Computed values

With DFT-r2SCAN, we obtain for ordered Na$_{0.25}$Li$_{0.75}$F in Pm$\bar{3}$m a volume of 9.3 Å³/atom.
With HSE06@PBE, we obtain for N$_\text{O}$ (site 4 of 4) in magnesium tantalate in Pmn2$_{1}$ (1-in-24 replacement) (remark: doubtful) a calculated maximum gap around the Fermi energy of 2.045 eV. In the lab, MgTa2O6 (P42/mnm) shows an optical gap of 4.28 eV (at an unstated temperature, from the absorption edge in transmission, on a single crystal).
With DFT (LDA), we obtain for a sheet of Tl2O in R-3m (1 layer) a calculated band gap of 0.83 eV.
Calculations on the (11-20) surface of InGaAl2N4 in P3m1 (6.5 Å film) with DFT-PBEsol yield an ionization potential (IP) of 5.56 eV.
With HSEsol, we obtain for 4H-silicon carbide a calculated band gap of 3.10 eV. Experimentally, it has a band gap of 3.26 eV (4H, below 5 K).
With DFT-PBEsol, we obtain for InGe$_{2}$NbO$_{8}$ in I$\bar{4}$m2 an effective mass of electrons of 1.30 m_0.
Calculations on the CsCl-type LuAu(110) surface (7.4 Å slab) with DFT-r2SCAN yield a ⟨d$_{NN}$⟩ of 2.963 Å, a slab thickness d between the centres of the outermost atoms of 4.926 Å and a shortest interatomic contact of 2.902 Å.
With DFT-PBE, we obtain for the (110) surface of zinc-blende AlP in F-43m (5.8 Å film) a γ$_{surf}$ of 0.95 J/m^2.
With PET-OMat-S (machine-learned potential), we obtain for FeCoNi in C2/m a frequency of the lowest Γ-point optical mode (negative values denote imaginary frequencies) of 120.2 cm^-1.
With PBE+D3(BJ), we obtain for a sheet of PtNiSe2 in R3m (2 layers) a ⟨d$_{NN}$⟩ of 2.373 Å, a z$_{max}$ − z$_{min}$ of the atomic positions of 9.815 Å and an average layer-to-layer distance of 6.142 Å.
Calculations on the IrCuAl$_{4}$(11$\bar{2}$0) surface in R$\bar{3}$m (6.2 Å slab) with DFT-r2SCAN yield a vacuum work function of 4.54 eV.
With DFT-r2SCAN, we obtain for the hexagonal hafnium diboride(11$\bar{2}$0) surface (4.7 Å slab) a ⟨d$_{NN}$⟩ of 1.997 Å, a slab thickness d between the centres of the outermost atoms of 3.242 Å and a shortest interatomic contact of 1.728 Å.
Calculations on CuNiTe2 in P-3m1 with PET-OMat-S (machine-learned potential) yield a frequency of the lowest Γ-point optical mode (negative values denote imaginary frequencies) of 86.46 cm^-1.
With DFT-PBE, we obtain for TiTaC2 in R-3m a density of electronic states g(E) within roughly 0.2 eV on either side of the Fermi level of 0.294 states/eV per atom and a mean magnitude of the group velocity on the Fermi surface of 6.796 10⁵ m/s.
Calculations on Al$_\text{Zr}^{0}$ in ZrAlB$_{4}$ in Pmmm (24-atom simulation cell) with DFT-PBE yield a density of electronic states g(E) within roughly 0.4 eV on either side of the Fermi level of 0.189 states/eV per atom.
With HSE06@PBE, we obtain for the potassium hexafluoroarsenate(11$\bar{2}$0) surface in R$\bar{3}$ (11.1 Å slab) an electron affinity of 3.41 eV.